Simulation summary

According to PBE, rhombohedral TiMn2B6 (R-3m) has a volume of 8.0 Å³/atom.
At the PBE level, rhombohedral PtFe(10-10) surface (R-3m) (6.3 Å film) shows a work function of 4.95 eV.
At the PBEsol level, tetragonal TiTaCo6 (P4/mmm) shows a volume of 11.3 Å³/atom.
According to HSE06@PBE, monoclinic ordered Sn0.5Ge0.5Se (P21/m) has a calculated band gap of 0.99 eV.
At the LDA level, the point defect O_N (site 2 of 3) in rhombohedral Ti7CN6 (R-3m) (16.7% O) shows a density of states within about 0.4 eV of the Fermi level of 0.410 states/eV per atom.
According to PBEsol, orthorhombic FePtNi2 (Cmmm) has a lattice constant a of 5.119 Å, a lattice constant b of 7.149 Å and a lattice constant c of 2.625 Å.
According to PBE, cubic Zr4Co4BiSb3 (P-43m) (remark: doubtful) has a static dielectric constant of 28.6.
At the PET-MAD-S 1.6+D3(BJ) (machine-learned potential) level, Zn2SeTe (R3m) shows a formation energy of -0.69 eV/atom.
According to r2SCAN, the (100) surface of SiGe (I-4m2) (3.9 Å film, hydrogen-capped) has a calculated band gap of 2.25 eV. In experiments on Si0.5Ge0.5 (alloy, amorphous), the optical gap is 1.45 eV (film, hydrogenated a-Si,Ge:H, about 50 at.% Ge, glow discharge, Tauc plot).
At the PBEsol level, cubic Na2HgSn(110) surface (F-43m) (7.6 Å film) shows a surface energy of 0.39 J/m2.
According to PET-OMAD-S (machine-learned potential), orthorhombic Na2Cd3Se2S2 (Cmm2) has a volume of 26.0 Å³/atom.
At the r²SCAN+D3(BJ) level, the (010) surface of CaZrS3 (Pnma) (3.7 Å film) (remark: doubtful: it includes the strain energy of another functional's geometry) shows a surface energy of 0.57 J/m2.
According to PBEsol, orthorhombic Ga3PAs2 (Pmn21) has a volume of 21.8 Å³/atom.
At the PBE level, orthorhombic Ag3Cu3Sn2 (Pmm2) shows a density of states within about 0.4 eV of the Fermi level of 0.279 states/eV per atom.
At the PBEsol level, monoclinic Li4SiGeO6(010) surface (Cm) (14.2 Å film) shows an electron affinity of 1.90 eV.
At the MACE-MPA-0 (machine-learned potential) level, tetragonal ordered Zr0.5Ti0.5O2 (I-4m2) shows a volume of 13.4 Å³/atom.
At the rigid-ion Morse (force field) level, theta-Al2O3(001) surface (C2/m) (10.9 Å film) shows a surface energy of 2.45 J/m2. Experimentally, Al2O3 (phase not stated) has a mean surface energy of 0.905 J/m² (polycrystal).
According to vdW-DF-cx, a 2D sheet of rhombohedral InTe (R3m) (1 layer) has a calculated smallest direct gap of 1.703 eV. As measured, InTe (P63/mmc) has a band gap of 1.8 eV (film, 2 layers, scanning tunnelling spectroscopy).
At the LDA level, monoclinic In2Ga2S3Te (Cm) shows a hole mass (harmonic mean over directions) of 0.246 m_e.
According to PBE, rhombohedral SrYTiB2O7 (R3) (remark: doubtful: it includes the strain energy of another functional's geometry) has an energy of mixing from SrTi2B2O7 and SrY2B2O7 in the R32 structure of 9.217 meV/atom.
According to PBEsol, ZrTaC2 (R-3m) has a lattice constant a of 3.209 Å and a lattice constant c of 15.80 Å.
According to PBEsol, rhombohedral Fe2O3(0001) surface (R-3c) (8.8 Å film) has a net magnetic moment of 0.80 μB/atom.
At the LDA level, Sb substituting for Ge in GeSi3C3Sn (P3m1) (1 in 4) (remark: doubtful: it includes the strain energy of another functional's geometry) shows a substitution energy of 1.36 eV.
According to PBEsol, the point defect Ti_Ga in rhombohedral ordered Al1.5Ga0.5O3 (R3) (1 in 4) has a lattice constant a of 4.844 Å, a lattice constant c of 13.15 Å, a mean distance from the doped site to its 6 nearest neighbours of 2.034 Å and a change in volume per atom of 0.675 %.
According to PBEsol, Zr2TiNiSi4 (Pm) has a bulk modulus of 146 GPa.
According to optB88-vdW, TiSnSe4 (Pmn21) has a volume of 25.4 Å³/atom.
According to LDA+SOC, monoclinic Ta2W2Mo(010) surface (Cm) (4.5 Å film) has a density of states within about 0.2 eV of the Fermi level of 1.159 states/eV per atom.
At the PBEsol+D3(BJ) level, hexagonal Si3As3N(0001) surface (P63/m) (3.8 Å film) shows an electron affinity of 3.50 eV.
According to PBE+D3(BJ), monoclinic HfCl4 (P2/c) has a mean distance from Hf to its 6 nearest neighbours of 2.484 Å.
According to PBEsol, the neutral point defect V_B in orthorhombic WB4 (Immm) (under +1.5% of biaxial strain in the (001) plane, 40-atom cell) has a mean outward shift of the defect site's first shell of neighbours of 0.097 Å and a largest shift of a host atom of 0.206 Å.
According to PBEsol, trigonal Ge3SSeTe(11-20) surface (P3m1) (7.9 Å film) has an ionization energy of 4.76 eV.
At the r²SCAN+rVV10 level, a (100) film of NaFeAs (about 14 Å thick (on the ordered crystal's own axes)) (remark: doubtful: the cells may be in different spin or electronic states, so their differences needn't come from the stated change) shows a work function of 3.34 eV.